{"compound": "TiPt₂H", "space_group": "I4̄m2, tetragonal", "method": "r²SCAN", "volume [Å³ per atom]": 12.6}
{"compound": "WCoP", "space_group": "Pnma, orthorhombic", "method": "r²SCAN", "magnetic moment [μB per atom]": 0.00}
{"compound": "Al2O3: the α-Al2O3(0001) surface with 2 Cl and 2 H added, structure bb1125", "method": "PBEsol", "energy from the start [eV]": -0.02}
{"compound": "Li2TiF6", "space_group": "I4/mmm", "method": "r2SCAN+rVV10", "volume [Å³ per atom]": 13.3, "observed": "Li2TiF6 (P42/mnm): volume 10.64 Å³/atom (diffraction)"}
{"compound": "VWSi₄", "space_group": "F222, orthorhombic", "method": "r²SCAN", "volume [Å³ per atom]": 13.0}
{"compound": "KMgBO₃", "space_group": "P2₁3, cubic", "method": "r²SCAN", "density [g/cm³]": 2.57, "energy above competing phases [meV/atom]": 1, "cohesive energy [eV/atom]": 5.51, "observed": "density 2.543 g/cm³ (powder, X-ray density, X-ray diffraction)"}
{"compound": "ordered PtI₁.₅Cl₀.₅", "space_group": "P2₁, monoclinic", "method": "r²SCAN", "formation energy [eV per atom]": -0.28}
{"compound": "rock-salt ZrS(100) slab", "space_group": "Fm3̄m, cubic", "method": "r²SCAN", "work function [eV]": 3.22}
{"compound": "ThSnI6", "space_group": "P-31c", "system": "In on Sn's site", "method": "the study of a defect (r2SCAN+rVV10, against HSE06's band edges, with one trapped carrier's self-interaction removed)", "defect's classical barrier to capture [eV]": 0.42, "defect's formation energy in mid-gap, under the growth that favours it [eV]": 0.11, "peak energy of the emission [eV]": 0.89}
{"compound": "Ta₄NbC₄H", "space_group": "I4/m, tetragonal", "method": "r²SCAN", "density [g/cm³]": 13.11, "cohesive energy [eV/atom]": 7.75, "states at Fermi level [per eV per atom]": 0.257}
{"compound": "(111) surface of platinum strained by −2% and held at 170 °C under a pressure of 1000 Pa", "method": "PBE", "remark": "counted from water less hydrogen", "energy of adsorbed O [eV]": 1.36}
{"compound": "KCu₄Sb₂", "space_group": "R3̄m, rhombohedral", "method": "r²SCAN", "volume [Å³ per atom]": 20.6}
{"compound": "ZnAl2Se4", "space_group": "Fd-3m", "system": "(111) surface, atoms: as cut", "method": "band alignment in G0W0 (on r2SCAN's bands)", "ionisation energy by G0W0 [eV]": 6.29, "electron affinity by G0W0 [eV]": 3.25}
{"compound": "SrCCl", "space_group": "P-3m1", "method": "r2SCAN+rVV10", "calculated band gap [eV]": 1.72}
{"compound": "CaOsSi3", "space_group": "I4mm", "method": "r²SCAN", "volume [Å³ per atom]": 17.4}
{"compound": "KPb2(CO3)2F", "space_group": "P63/mmc", "method": "HSE06+D3", "volume [Å³ per atom]": 13.9, "observed": "volume 14.12 Å³/atom (296 K, diffraction)"}
{"compound": "Ga₂O₃ (dopant: Mg, doping density: 10^15/cm³, growth: 1080 °C at anion share 0.94)", "method": "HSE (33% exact exchange) with charged-cell correction", "acceptor level [eV]": 1.25}
{"compound": "RhSbO₄(310) slab", "space_group": "I4₁md, tetragonal", "method": "r2SCAN+rVV10", "remark": "may be polar", "surface energy [J/m²]": 1.88}
{"compound": "Cd₃S₂F₂", "space_group": "P4₂/nmc, tetragonal", "method": "r2SCAN+rVV10", "volume [Å³ per atom]": 19.9}
{"compound": "Pr₂O₂Te", "space_group": "I4/mmm, tetragonal", "system": "substitutional Ca impurity at the Pr site (Ca_Pr)", "method": "a hydrogen-like model (on r2SCAN's band mass)", "remark": "4f levels left out", "defect's deepest level, from the nearer band edge [eV]": 0.01, "dopant's acceptor level above the valence-band top [eV]": 0.01}
{"compound": "LaNiBC(001) slab", "space_group": "P4/nmm, tetragonal", "method": "RPBE", "adsorption energy of N by RPBE [eV]": -0.94, "adsorption energy of O by RPBE [eV]": -0.69, "adsorption energy of N less that of O by RPBE [eV]": -0.25}
{"compound": "CuScSe₂", "space_group": "P3m1, trigonal", "method": "HSE06+D3", "calculated band gap [eV]": 1.52}
{"compound": "SrRhGa", "space_group": "P4/nmm", "method": "r2SCAN+rVV10", "magnetic moment [μB per atom]": 0.00}
{"compound": "LiY₂CCl₂", "space_group": "P3̄m1, trigonal", "method": "r²SCAN", "calculated band gap [eV]": 0.00}